Q: What does PBEsol give for Hf3NbN3 (R3m)?
A: The lowest ω_opt(Γ) (< 0 if imaginary) is 60.28 cm^-1.

Q: What does r²SCAN+SOC give for Fr4BiAsN4 (Fmm2, orthorhombic) (remark: doubtful: it includes the strain energy of another functional's geometry)?
A: The ΔHf is -0.06 eV/atom.

Task: estimate the TM result for K3Sc3TeSe5 (Cm, monoclinic).
Answer: ΔHf -1.62 eV/atom

Q: What does r²SCAN give for Li2SiS3 (Cmc21) (at 8 GPa)?
A: The c-axis length is 5.734 angstrom, the crystal density is 2.261 g/cm3, the average nearest-neighbor distance ⟨dNN⟩ is 2.139 angstrom, the maximum first-shell bond length around lithium is 2.335 angstrom and the relative volume variation is -13.58 %.
Experimentally, Li2SiS3 (Cmc21) has a = 11.664, b = 6.735, c = 5.926 Å (300 K, powder X-ray diffraction, on the paper's own axes). Experimentally, Li2SiS3 (equilibrium orthorhombic, Cmc21) at ambient pressure has a density of 1.97 g/cm³ (calculated from lattice parameters).

Q: What does HSE06 give for CrAl4 (Im-3m, cubic)?
A: The average volume per atom is 17.9 Å3/atom.

Q: What does PBEsol give for TaPtTl (F-43m) (remark: doubtful)?
A: The hole effective mass (harmonic mean over directions) is 0.561 m₀.

Q: What does r²SCAN+D3(BJ) give for HfSe3 (P21/m) (-0.75% uniaxial strain along [010])?
A: The lowest ω_opt(Γ) (< 0 if imaginary) is 49.73 cm^-1.

Q: What does LDA give for AlNiF6 (R-3)?
A: The calculated band gap Eg is 0.00 eV.

Task: estimate the PBEsol result for PtCd3 (P4/mmm).
Answer: compression modulus 92 GPa

Q: What does HSE06 give for Cd2SrWO6 (C2/m, monoclinic)?
A: The average volume per atom is 13.9 Å3/atom.

Q: What does r²SCAN give for CaNiMnGe2 (I-4m2)?
A: The density of states N(E) averaged over approximately EF ± 0.2 eV is 0.448 states/eV per atom, the spin polarisation of the electronic states near the Fermi level is 26.14 % and the maximum atom-resolved spin moment is 3.565 Bohr magnetons.

Q: What does r²SCAN give for Ca4Ag3AuAs4 (Imm2, orthorhombic)?
A: The average volume per atom is 22.3 Å3/atom.

Q: What does HSE06+BSE give for wolframite-type InTaO4?
A: The Eb (lowest direct exciton) is 0.538 eV and the n_BSE(589 nm) is 2.251.

Q: What does PBEsol give for Hg2Zn3S5 (R3m, rhombohedral) (+2% uniaxial strain along [11-20])?
A: The average volume per atom is 21.7 Å3/atom.

Q: What does r²SCAN give for BiInO3 (Pna21)?
A: The average volume per atom is 14.1 Å3/atom.
When it is measured, the volume is 13.99 Å³/atom (diffraction).

Task: estimate the r²SCAN result for Zr2CrN (R-3m, rhombohedral).
Answer: net magnetic moment μ 1.01 μB/atom

Q: What does LDA give for Al8PAs3Sb4 (R3m, rhombohedral)?
A: The average electron effective mass is 0.20 m₀.

Q: What does PET-OMAD-S (machine-learned potential) give for In2Al2P3As (R3m, rhombohedral) (+1.5% biaxial strain in the (0001) plane) (remark: without LO-TO splitting)?
A: The highest-frequency Γ mode without LO–TO splitting is 423 cm^-1.

Task: estimate the PBEsol+D3(BJ) result for Rb2AuH5 (I4mm, tetragonal).
Answer: lowest ω_opt(Γ) (< 0 if imaginary) 67.63 cm^-1

Q: What does r²SCAN+rVV10 give for ZrMnCoGe (F-43m) (-3% biaxial strain in the (001) plane)?
A: The E_strained − E_unstrained is 30.47 meV/atom and the mean biaxial stress (tension positive) is -12.46 GPa.

Task: estimate the PBEsol result for Mg4TaNbN6 (Cm, monoclinic) (at 10 GPa) (remark: without LO-TO splitting).
Answer: highest-frequency Γ mode without LO–TO splitting 845 cm^-1

Q: What does r²SCAN give for IrSn2 (I4/mcm, tetragonal)?
A: The ΔHf is -0.18 eV/atom.

Q: What does HSE06 give for VB2 (R-3m, rhombohedral)?
A: The density of states N(E) averaged over approximately EF ± 0.2 eV is 0.129 states/eV per atom.

Task: estimate the PBEsol result for RbPtO6I (P312, trigonal).
Answer: c33 51.01 GPa, c44 13.48 GPa, Voigt-Reuss-Hill Poisson ratio ν_VRH 0.304, polycrystalline longitudinal elastic wave velocity vl 4.000 km s⁻¹, aggregate shear-wave velocity VS 2.121 km s⁻¹ and elastic-constant Debye temperature TD 277.0 K

Q: What does PBEsol give for half-Heusler TiIrSb (-1.2% uniaxial strain along [110])?
A: The E_strained − E_unstrained is 1.631 meV/atom and the uniaxial stress σ (positive in tension) is -2.154 GPa.

Task: estimate the r²SCAN+SOC result for Ag2InAlS2Se2 (P1, triclinic).
Answer: calculated lowest direct bandgap 1.303 eV

Q: What does r²SCAN give for MgMoN2 (P63/mmc) (+0.8% uniaxial strain along [11-20])?
A: The E_strained − E_unstrained is 0.937 meV/atom and the uniaxial stress σ (positive in tension) is 4.080 GPa.

Q: What does r²SCAN give for SnSSe (I2_12_12_1, orthorhombic) (remark: doubtful)?
A: The lattice thermal conductivity (κxx + κyy + κzz)/3 at 300 K is 1.569 W/(m K) and the κl,avg (300 K, no isotope scattering) is 1.594 W/(m K).

Q: What does rev-vdW-DF2 give for BaRh2Ga (R-3m, rhombohedral)?
A: The ΔHf is -0.43 eV/atom.

Q: What does PBEsol give for LiRuCl6 (P-1, triclinic)?
A: The G_VRH is 11.94 GPa, the Young's modulus E in the Hill approximation is 29.93 GPa, the maximum atom-resolved spin moment is 1.497 Bohr magnetons, the Voigt-Reuss-Hill Poisson ratio ν_VRH is 0.253, the polycrystalline longitudinal elastic wave velocity vl is 3.384 km s⁻¹ and the aggregate shear-wave velocity VS is 1.946 km s⁻¹.

Task: estimate the PBEsol result for Ti2HfZn (I4/mmm, tetragonal).
Answer: compression modulus 115 GPa

Q: What does HSE06 give for EuMn2As2 (P-3m1, trigonal) (remark: not the ground state)?
A: The net magnetic moment μ is 3.40 μB/atom.